compound & space group & system & method & remark & result & expt. \\
\hline
L12 Au3Pd & Pm-3m & - & DFT (PBEsol) & - & avg. Fermi velocity v_F 8.200 10⁵ m/s; Hill shear modulus 28.54 GPa; Hill Young's modulus E_H 81.31 GPa; C11 200.4 GPa; C12 168.3 GPa; C44 41.95 GPa & - \\
rocksalt HfN & Fm-3m & - & r²SCAN+rVV10 & doubtful & avg. Fermi velocity v_F 11.35 10⁵ m/s & - \\
WRe2 & Fmmm & - & WC & doubtful & avg. Fermi velocity v_F 6.450 10⁵ m/s & - \\
Ag2NiAl & P3m1 & P = 2.5 GPa & rev-vdW-DF2 & doubtful & avg. Fermi velocity v_F 5.607 10⁵ m/s & - \\
ZrTe2 & P-3m1 & - & DFT (PBE) & doubtful & avg. Fermi velocity v_F 5.308 10⁵ m/s & - \\
LuTl3 & Pm-3m & - & PBE+D3(BJ) & - & avg. Fermi velocity v_F 6.875 10⁵ m/s & - \\
rocksalt AgF & - & +1% isotropic strain within the (110) plane & AM05 & - & avg. Fermi velocity v_F 2.152 10⁵ m/s; strain energy -0.237 meV/atom; average of the two in-plane principal stresses (tension taken as positive) -0.348 GPa & - \\
L21 Ru2FeSn & - & - & DFT (r2SCAN) & - & avg. Fermi velocity v_F 4.578 10⁵ m/s; maximum site-projected spin moment 3.312 μB & ordered moment 3.16 μB (for Fe, 15 K, neutron powder diffraction) \\